HSE06 gives Ba₄Y₂Fe₂O₁₁ (Pmc2₁) a calculated least direct gap of 2.32 eV.

r²SCAN+rVV10 predicts that As2S5 (Fdd2) has a volume of 26.9 Å³/atom.

r²SCAN+rVV10 predicts that Rb₅TlSe₄(101) (Pmmn) has a surface energy of 0.25 J/m2.

vdW-DF-cx predicts that Ge₂As₂Se₅ (P3̄m1) has an energy of formation of -0.18 eV/atom.

r²SCAN predicts that ordered Mg₀.₂₅Cd₀.₂₅Zn₀.₅Te (I4̄) has a shear modulus of 18 GPa and a Young's modulus of 48 GPa.

r²SCAN predicts that rock-salt niobium carbide has a bulk modulus of 313 GPa. When NbC (Fm-3m) is measured, the bulk modulus is 300 GPa (room-temperature experiment of Brown et al. 1966).

HSE06 predicts that CaMg3(CO3)4 (R32) has a calculated band gap of 7.06 eV.

r²SCAN+rVV10 predicts that BaSiO₃ (barium metasilicate) (Pnma) has a net moment of 0.00 μB/atom.

r²SCAN predicts that LaPt₂Si₂ (P4/nmm) has a density of 10.63 g/cm³, an energy above competing phases of -83 meV/atom, a cohesive energy of 6.11 eV/atom and a states at Fermi level of 0.49 per eV per atom.

r²SCAN gives Cd₂ZnSe₃ (Imm2) a volume of 26.6 Å³/atom.

r²SCAN gives CrAl₃ (I4/mmm) an energy of formation of -0.20 eV/atom. In the lab, CrAl3 (phase not stated) shows a formation enthalpy of -12 kcal/mol (298 K).

r²SCAN+rVV10 predicts that Lu₂Cu(SO₄)₂(TeO₃)₂ (P1̄) has a density of 5.53 g/cm³, an energy above competing phases of -7 meV/atom and a cohesive energy of 5.07 eV/atom.

r²SCAN gives Li₂Co(CO₃)₂ (Fdd2) an energy of formation of -1.69 eV/atom.

r²SCAN+U+rVV10 predicts that VReOF₅·4H₂O (P2₁) has an energy of formation of -1.69 eV/atom.

a photovoltaic cell's simulation (drift-diffusion, with HSE06's gap and AMSET on r²SCAN's bands) gives ZnAlSbTe (R3m) a cell efficiency under the laser at 520 nm of 46.2 %, a fill factor under the laser at 520 nm of 86 %, a short-circuit current per watt under the laser at 520 nm of 384 mA/W and an open-circuit voltage under the laser at 520 nm of 1.41 V.

r²SCAN+rVV10 gives Ba₂P₂TeO₉ (P1̄) a bulk modulus of 57 GPa.